Computed values

When the V_S[0] defect (site 3 of 4) in SnMo2WS8 (P-6m2) (48-atom supercell) is calculated with rVV10, the D(E) averaged from about 0.4 eV below to about 0.4 eV above EF is 0.159 states/eV per atom.

When Nb5TaSe24I2 (Cccm) is calculated with PET-OMat-S (machine-learned potential) (remark: doubtful: the cell and its end members may not have kept one structure), the formation energy referenced to the P4/mnc phases of Nb3Se12I and Ta3Se12I is -2.48 meV/atom.

When the Hf_Al[0] defect in AlPt5Hf (P4/mmm) (28-atom supercell) is calculated with r2SCAN+SOC, the D(E) averaged from about 0.4 eV below to about 0.4 eV above EF is 0.293 states/eV per atom.

We ran optB86b-vdW on the H_i[0] defect in Al5PdY (P4/mmm) (28-atom supercell) and found that its D(E) averaged from about 0.4 eV below to about 0.4 eV above EF is 0.289 states/eV per atom.

When a (100)-oriented GaCsBr4 surface (Pnma) (6.1 Å slab) is calculated with r2SCAN meta-GGA, the mean NN distance is 2.566 Å, the slab thickness between the outermost nuclei is 5.135 Å and the shortest interatomic distance d_min is 2.325 Å.

We ran r2SCAN+SOC on the Zr_Hf defect in FeRu2HfC (P2/m) (1 out of 6) (remark: doubtful: it includes the strain energy of another functional's geometry) and found that its ΔE_sub is 0.2 eV.

When ZnTiZr4 (Cmmm) is calculated with r2SCAN+SOC, the D(E) averaged from about 0.2 eV below to about 0.2 eV above EF is 1.167 states/eV per atom.

We ran r2SCAN+SOC on LaCo2BP (I4mm) and found that its D(E) averaged from about 0.4 eV below to about 0.4 eV above EF is 0.566 states/eV per atom.

We ran EAM (force field) on the (11-20) surface of Ag3Al4 (R-3m) (7.4 Å film) and found that its E_surf is 1.1 J m⁻².

We ran DFT (PBEsol) on Zr substituting for Ca in CaPd2Sb (Pnma) (1 in 8) and found that its ΔE_sub is 0.7 eV.

We ran DFT (PBEsol) on the Fe_Cd defect in hexagonal CdSe (1 out of 18) (remark: doubtful: the moment doesn't fit the electron count, so bands are partly filled on this k-mesh) and found that its net spin magnetisation per cell is 4.25 μB and its highest spin moment of any atom is 3.324 μB.

We ran r2SCAN+D3(BJ) on a neutral Se vacancy (site 1 of 2) in Mo2S3Se (R3m) (36-atom cell, from the pure elements) and found that its E_f is 2.8 eV.

We ran r2SCAN meta-GGA on the (10-11) surface of Ir2PdSn4 (R-3m) (10.8 Å film) and found that its D(E) averaged from about 0.2 eV below to about 0.2 eV above EF is 0.537 states/eV per atom.

We ran DFT-LDA on a (100)-oriented MgCaSb surface (I4/mmm) (4.4 Å slab) and found that its ionisation energy is 3.0 eV.

We ran DFT (PBEsol) on the V_Pt[0] defect in BiPtLa (P63mc) (54-atom supercell) (remark: doubtful) and found that its D(E) averaged from about 0.4 eV below to about 0.4 eV above EF is 0.254 states/eV per atom.

When Ni substituting for Ge (6-fold site) in titanite-type CaGe2O5 (C2/c) (1 in 8) is calculated with r2SCAN meta-GGA, the ΔE_sub is 3.6 eV.

We ran rVV10 on the S_Se defect (site 3 of 4) in AsSe2 (C2/m) (1 out of 24) and found that its ΔE_sub is -0.1 eV.

When the V_P[0] defect (next to 3 B and 1 Ga) in Ga2BP3 (P3m1) (24-atom supercell, referenced to the pure elements) is calculated with PET-OMat-S+D3(BJ) (machine-learned potential), the E_f is 2.9 eV.

We ran r2SCAN meta-GGA on Na substituting for Ca (5-fold site) in Ca4Au2Ge (R-3m) (25% Na) (remark: doubtful: the average over energy may be far from the value at the Fermi level itself, and can even change the other way) and found that its D(E) averaged from about 0.4 eV below to about 0.4 eV above EF is 0.337 states/eV per atom.

We ran AM05 on the Ni_Fe defect in FeSc3Si3 (C2/m) (1 out of 6) and found that its D(E) averaged from about 0.4 eV below to about 0.4 eV above EF is 0.647 states/eV per atom.

We ran MS1 on a (001)-oriented 3C-IrSrO3 surface (11.0 Å slab) (remark: doubtful: it includes the strain energy of another functional's geometry) and found that its E_surf is 1.0 J m⁻².

We ran HSE12s on a (110)-oriented GaCoZr4 surface (P4/mcc) (9.2 Å slab) and found that its calculated band-gap energy is 0.0 eV.

We ran HSE06+D3(BJ) on orthorhombic HgO and found that its calculated band-gap energy is 2.2 eV. When it is measured, the band gap is 1.9 eV (powder).

When La4Se3S5 (P1) is calculated with revTPSS (remark: doubtful: it includes the strain energy of another functional's geometry), the formation enthalpy is -1.9 eV per atom.